DFT results

compound  symmetry  method  remark  result  experiment
ScVO<sub>4</sub>  Cmcm, orthorhombic  GGA-PBEsol  -  atomic volume 12.9 Å³/atom  ScVO4 (I41/amd): volume 11.72 Å³/atom (diffraction)
CaPtSe<sub>6</sub>  P-1, triclinic  GGA-PBEsol  -  wavenumber of the lowest-lying optical phonon at the Brillouin zone centre (negative if imaginary) 19.26 1/cm  -
Pd3In  R-3m  revTPSS  -  near-Fermi-level density of states (DOS, window half-width ≈ 0.4 eV) 0.788 states/eV per atom  -
Hf<sub>2</sub>B<sub>3</sub>C  Imm2, orthorhombic  r²SCAN-L  -  formation energy from the elements -0.63 eV atom⁻¹  -
Cu<sub>3</sub>Sn  Immm, orthorhombic  HSE  -  near-Fermi-level density of states (DOS, window half-width ≈ 0.4 eV) 0.193 states/eV per atom  -
BaAuZn<sub>2</sub>Si  I4mm, tetragonal  MS2  -  formation energy from the elements -0.34 eV atom⁻¹  -
In<sub>2</sub>Ga<sub>5</sub>Sb<sub>4</sub>As<sub>3</sub>  Cm, monoclinic  HSEsol  -  computed smallest direct gap 0.566 eV; directional harmonic mean hole mass ⟨1/m<sub>h</sub>*⟩⁻¹ 0.087 m₀  -
GaGeTe  C2/m, monoclinic  r²SCAN+rVV10  without LO-TO splitting  highest optical phonon frequency at Γ 297 1/cm  GaGeTe (alpha, trigonal layered, R-3m): highest zone-centre phonon 296 cm⁻¹ (300 K, Raman scattering)